Calculated properties

- monoclinic Ti2MoIrSi4 (Pm, monoclinic), (001) plane strained biaxially by -1.5%: PET-MAD-S 1.6 (machine-learned potential) strain-induced change in total energy 4.416 meV/atom, half-trace of the in-plane stress tensor (compression negative) -3.401 GPa
- orthorhombic perovskite KNbO3, biaxially strained by +2% in the (100) plane, cell otherwise fixed: PET-OMat-S (machine-learned potential) strain-induced change in total energy 4.964 meV/atom, half-trace of the in-plane stress tensor (compression negative) 2.631 GPa
- tetragonal SrZrO3 (I4/mcm): DFT (LDA) formation energy -3.88 eV per atom [experiment: SrZrO3 (Pnma): formation enthalpy -1767.3 kJ/mol, or -3.6634 eV/atom (298 K)]
- rhombohedral YSc2Ga2N5 (R3m, rhombohedral), constrained to the YSc2In2N5 lattice: DFT-PBE electron effective mass 0.49 m_0
- tetragonal LaPd2Sb2 (P4/nmm, tetragonal), +3.38% [110]/[001] shear strain: DFT-r2SCAN (remark: doubtful: the cells may differ in a second way, such as a distortion that only some of them made, so their differences needn't come from the stated change) mean density of states in a window of roughly ±0.2 eV centred on EF 0.364 states/eV per atom, strain-induced change in total energy 1.537 meV/atom, shear stress 0.885 GPa
- trigonal Ga3AlP2Sb2 (P3m1, trigonal): DFT-r2SCAN calculated VBM–CBM gap 0.00 eV
- monoclinic Zr4Al2SbP (Pm, monoclinic), (001) plane strained biaxially by -1.5%: DFT-PBEsol longest P bond length in the first coordination shell 2.932 Å, strain perpendicular to the (001) plane 1.775 %
- PbNbCSn (R3m): vdW-DF-C09 (remark: doubtful: it includes the strain energy of another functional's geometry) formation energy 0.33 eV per atom
- orthorhombic HfGeO4 (Cmmm, orthorhombic): DFT-PBEsol calculated VBM–CBM gap 1.63 eV
- bromargyrite (AgBr), initially in the B1 phase: vdW-DF-C09 average volume per atom 22.9 Å3/atom [experiment: volume 24.07 Å³/atom (diffraction)]
- orthorhombic HfZr2TiO8 (Cmm2, orthorhombic), (001) plane strained biaxially by -1.5%: DFT-r2SCAN reciprocal of the direction-averaged inverse hole effective mass 1.942 m_0, strain-induced change in total energy 6.987 meV/atom, half-trace of the in-plane stress tensor (compression negative) -5.872 GPa
- trigonal WReS2Te2 (P3m1, trigonal): LAK mean density of states in a window of roughly ±0.2 eV centred on EF 0.415 states/eV per atom
- trigonal InGaN2 (P3m1, trigonal), -4.5% [1-100] uniaxial strain, lateral dimensions fixed: DFT-PBE min. optical phonon freq. at Γ (imag. as negative) 98.67 cm⁻¹
- orthorhombic SrHf7 (Pmm2, orthorhombic), (001) plane strained biaxially by +2.25%: DFT-PBEsol mean density of states in a window of roughly ±0.2 eV centred on EF 0.896 states/eV per atom, strain-induced change in total energy 12.05 meV/atom, half-trace of the in-plane stress tensor (compression negative) 3.738 GPa
- trigonal Mg8S4Se3Te (P3m1, trigonal), (0001) plane strained biaxially by +0.75%: DFT-PBE calculated VBM–CBM gap 1.33 eV
- tetragonal Fe9Pt2Co (P4/mmm, tetragonal): DFT-r2SCAN (remark: doubtful: it includes the strain energy of another functional's geometry) formation energy -0.17 eV per atom
- In2BP2As (Imm2): WC (remark: doubtful: the gap is so narrow that the bands may be inverted) reciprocal of the direction-averaged inverse hole effective mass 0.108 m_0
- LiAu2 (Cmmm): DFT-PBEsol (remark: doubtful) average volume per atom 17.0 Å3/atom
- hexagonal WS2 (P63/mmc, hexagonal), (0001) plane strained biaxially by +1.2%: MS2 reciprocal of the direction-averaged inverse hole effective mass 0.578 m_0 [experiment: WS2 (single layer, P63/mmc): hole mass 0.4 m_e (monolayer, film, 110 K, ARPES)]
- tetragonal NbWCr2N2 (P4/nmm, tetragonal): DFT-PBEsol average volume per atom 10.7 Å3/atom
- W2MoO9 (P-3m1): MS2 (remark: doubtful: it includes the strain energy of another functional's geometry) formation energy -1.95 eV per atom
- ω-Ta (P6/mmm): DFT-r2SCAN average volume per atom 18.5 Å3/atom [experiment: Ta (P-421m): volume 18.44 Å³/atom (295 K, diffraction)]
- cubic MgTe (Fm-3m, cubic), initial structure: P3221: PBE+D3 formation energy -0.85 eV per atom [experiment: MgTe (phase not stated): formation enthalpy -50 kcal/mol (298 K)]
- La4B2N5 (C2/m): DFT-PBEsol unit cell dimension a 12.54 Å, unit-cell edge length b 3.643 Å, c-axis length 9.099 Å, volumetric mass density 6.705 g/cm^3, ⟨dNN⟩ 1.940 Å, β (conventional cell) 129.5 deg
- zinc-blende GaAs (F-43m): DFT-r2SCAN formation energy -0.46 eV per atom [experiment: formation enthalpy -71 kJ/mol (298 K)]
- trigonal Nb2S3Te (P3m1, trigonal): PBE+D3(BJ) mean density of states in a window of roughly ±0.2 eV centred on EF 0.961 states/eV per atom
- trigonal TaNbN2 (P3m1, trigonal): DFT-r2SCAN mean density of states in a window of roughly ±0.2 eV centred on EF 0.232 states/eV per atom, Fermi velocity averaged over the Fermi surface 3.366 10⁵ m/s
- orthorhombic HfZrO4 (Pmmn, orthorhombic), +0.5% [100] uniaxial strain: DFT (LDA) average volume per atom 10.7 Å3/atom
- hexagonal B2NP (P-6m2, hexagonal): optB88-vdW formation energy 0.06 eV per atom
- triclinic YTaBr2Cl6 (P1, triclinic), +1% [001] uniaxial strain, lateral dimensions fixed: DFT-PBE (remark: doubtful) reciprocal of the direction-averaged inverse hole effective mass 2.453 m_0
- Mg6ZnO7 (R-3m), +1% uniaxial strain along [11-20]: rigid-ion Morse (force field) average volume per atom 9.5 Å3/atom
- Ag4VMn3O8 (P2/m): PBE+U average volume per atom 13.1 Å3/atom